Calculated properties

Compound  Space group  System  Functional  Remark  Result  measured
Ga2NiCo2RhFe2  #115  -  SevenNet-l3i5 (machine-learned potential)  -  E_f -0.29 eV/atom  -
intermetallic MgZrPd2  #65  +4.5% biaxial strain in the (100) plane, other dimensions held  mBEEF  -  density of states N(E) averaged over approximately E_F ± 0.2 eV 0.640 states/eV per atom  -
LaNiAs2 (lanthanum nickel arsenide)  #129  -1% biaxial strain in the (001) plane  PET-MAD-S 1.6 (machine-learned potential)  -  cell volume per atom 20.1 Å3/atom  -
CS2  #136  -  PET-MAD-S 1.6+D3(BJ) (machine-learned potential)  doubtful: it relaxed to a cell whose proportions differ from the given one's by over 8%  lowest zone-centre optic mode frequency (negative when imaginary) 55.54 cm-1  -
GdCo2Ge2 (gadolinium cobalt germanide)  #139  on the lattice of NpCo2Ge2  PBEsol+DMFT  -  largest paramagnetic-state d-shell local moment at long times 0.182 Bohr magnetons; largest instantaneous d-electron local moment 1.408 Bohr magnetons; quasiparticle mass enhancement 1.307  -
La2AuAgSi2  P-6m2  -  hybrid DFT (HSE06)  doubtful: it includes the strain energy of another functional's geometry  E_f -0.77 eV/atom  -
β-TiAl2O5  #63  +1.2% biaxial strain in the (001) plane  DFT (r2SCAN)  -  unit-cell edge length a 3.639 Å; unit-cell edge length b 9.461 Å; cell parameter along the c axis 9.576 Å; density 3.664 g/cm3; ⟨d_NN⟩ 1.867 Å; min. O–1NN distance 1.843 Å  TiAl2O5 (pseudobrookite, Cmcm): a = 3.6 Å (Cmcm setting, single-crystal X-ray diffraction, on the paper's own axes); unstrained TiAl2O5 (orthorhombic, Cmcm): density = 3.62 g/cm³
CH4N2O  #18  at 0.5 GPa  TASK  doubtful  electron effective mass m* 3.73 mₑ  -
Ba2PdSe (barium palladium selenide)  #166  -  DFT-PBEsol  -  cell volume per atom 34.4 Å3/atom  -
intermetallic MnFe3Ni3  #160  -  DFT-PBEsol  doubtful  cell volume per atom 10.4 Å3/atom  -
AlGa2NAs2  #156  on the lattice of Ga2AlNP2  HSEsol  -  theoretical energy gap 0.00 eV  -
intermetallic MnFe2Ni  #123  -  DFT-PBEsol  doubtful  density of states N(E) averaged over approximately E_F ± 0.2 eV 1.067 states/eV per atom; mean Fermi velocity ⟨v_F⟩ 3.095 10⁵ m/s; spin polarization near the Fermi level 9.50 %; G_Hill 127.1 GPa; VRH-averaged elastic modulus E 317.3 GPa; elastic stiffness constant C11 457.9 GPa  -
TaPd8  I4/mmm  -  hybrid DFT (HSE06)  -  cell volume per atom 15.0 Å3/atom  -
Al5N3As2  #5  -  DFT-PBEsol  -  E_f -0.82 eV/atom  -
intermetallic Co7Ni5  #25  -  rev-vdW-DF2  doubtful: it includes the strain energy of another functional's geometry  E_f 0.01 eV/atom  -
TaWB (tantalum tungsten boride)  #127  -  MACE-MPA-0 (machine-learned potential)  -  E_f -0.44 eV/atom  -
ordered Hg0.2Mg0.8Se0.4Te0.6  #160  -0.8% uniaxial strain along [11-20]  DFT-PBEsol  -  electron effective mass m* 0.11 mₑ  -
LuWF6 (lutetium tungsten fluoride)  #225  -  optB88-vdW  -  cell volume per atom 18.5 Å3/atom  -
C2H6Cl2SO  #4  at 6 GPa  PET-MAD-S 1.6+D3(BJ) (machine-learned potential)  without LO-TO splitting  highest-frequency Γ mode without LO–TO splitting 3263 cm-1  -
Zn2GeAs3  Cm  on the lattice of Zn2SnAs3  DFT (r2SCAN)  -  ⟨d_NN⟩ 2.487 Å; mean distance between the germanium site and the 4 closest atoms 2.504 Å  -
Sc6ZnS2 (scandium zinc sulfide)  #189  -  PET-OMat-S (machine-learned potential)  -  elastic stiffness constant C11 64.79 GPa; elastic stiffness constant C12 117.6 GPa; elastic stiffness constant C13 58.76 GPa; elastic stiffness constant C33 85.50 GPa; elastic stiffness constant C44 57.44 GPa  -
PbBiTe3 (lead bismuth telluride)  #11  -  DFT (LDA)  -  density of states N(E) averaged over approximately E_F ± 0.2 eV 0.450 states/eV per atom  -
intermetallic YAu4Cu2  #139  -  DFT-PBEsol  -  cell volume per atom 17.3 Å3/atom  -
Rb2GeBr4  #139  -  WC  without LO-TO splitting  highest-frequency Γ mode without LO–TO splitting 132 cm-1  -
TiCo2As2 (titanium cobalt arsenide)  #164  -  DFT (r2SCAN)  -  cell volume per atom 14.5 Å3/atom  -
Ce2PtRh5B2 (cerium platinum rhodium boride)  #139  -  DFT-PBEsol  -  theoretical energy gap 0.00 eV  -
UAl3  Pm-3m  -  SevenNet-0 (machine-learned potential)  -  cell volume per atom 19.3 Å3/atom  volume = 19.23 Å³/atom (diffraction)
CoPt2  I4/mmm  +2% biaxial strain in the (001) plane, other dimensions held  DFT-PBEsol  -  density of states N(E) averaged over approximately E_F ± 0.2 eV 0.965 states/eV per atom; mean Fermi velocity ⟨v_F⟩ 4.158 10⁵ m/s; spin polarization near the Fermi level -52.24 %; largest local magnetic moment (spin contribution) 1.985 Bohr magnetons; average in-plane stress (σ_xx + σ_yy)/2 (tensile > 0) 10.90 GPa  -
intermetallic Pd6AuCu  #123  -2.4% uniaxial strain along [001]  DFT-PBEsol  -  cell volume per atom 14.4 Å3/atom  -
MgAsP  #21  +2.25% shear strain between [001] and [010]  hybrid DFT (HSE06)  -  theoretical energy gap 1.75 eV  -
Nb2Ni3Co  R-3m  -  MACE-MPA-0 (machine-learned potential)  -  E_f -0.18 eV/atom  -
ordered W1.5Mo1.5Ni  #99  +1.5% shear strain between [001] and [110]  DFT (r2SCAN)  -  density of states N(E) averaged over approximately E_F ± 0.2 eV 0.766 states/eV per atom; elastic strain energy 1.477 meV per atom; shear stress σ_s 2.200 GPa  -